Simulation summary

PBEsol predicts that C1b MnCoSb has a unit-cell edge length a of 5.861 Å, a calculated density of 7.776 g cm⁻³ and an avg. NN distance r<sub>NN</sub> of 2.538 Å. Experimentally, it has a = 5.9 Å (cubic fluorite-like).

PBE predicts that InGaO<sub>3</sub> in Cm (-3.6% uniaxial strain along [010]) has an electron effective mass of 0.19 m0.

PET-OMat-S (machine-learned potential) predicts that L12 PdAu<sub>3</sub> (remark: without LO-TO splitting) has a highest phonon wavenumber at q = 0 (without LO–TO splitting) of 157 cm⁻¹.

PBE predicts that chalcopyrite copper indium selenide (-1% biaxial strain in the (001) plane) has an out-of-plane strain normal to (001) of 1.270 %.

PET-OMat-S (machine-learned potential) predicts that zinc-blende cadmium(II) selenide has a polycrystalline longitudinal sound velocity of 3.506 km s⁻¹, a S-wave velocity of the polycrystalline material of 1.712 km s⁻¹ and a Debye temperature (elastic) of 184.5 K. As measured, CdSe (P63mc) has a longitudinal speed of sound of 3.68 km/s (polycrystal, 295 K, ultrasonic pulse-echo), a transverse speed of sound of 1.54 km/s (single crystal, 300 K, piezoelectrically active shear mode) and a Debye temperature of 181 K.

r2SCAN predicts that Ga3As2Sb in Imm2 has a theoretical minimum direct band gap of 0.600 eV.

PBE gives NbPtTe<sub>4</sub> in P2/m (remark: doubtful: it includes the strain energy of another functional's geometry) a formation energy of -0.21 eV atom⁻¹.

PBEsol gives CaMnF4 in I4/mcm (remark: doubtful) an electron effective mass of 0.99 m0.

PET-OMat-S (machine-learned potential) gives Cu2As in P4/nmm an atomic volume of 14.3 Å³ per atom. In experiments on it, the volume is 14.21 Å³/atom (diffraction).

PBEsol gives a sheet of VSnS4 (-2% uniaxial strain in its plane, at right angles to a shortest lattice vector) a work function φ of 5.90 eV.

PBEsol gives Co<sub>2</sub>InSb in C2/m (-1.5% biaxial strain in the (100) plane) a theoretical band gap E<sub>g</sub> of 0.00 eV.

PBE predicts that CsAgF2 in R-3m has a unit-cell edge length a of 3.974 Å, a c of 18.33 Å, a calculated density of 5.540 g cm⁻³ and an avg. NN distance r<sub>NN</sub> of 2.676 Å.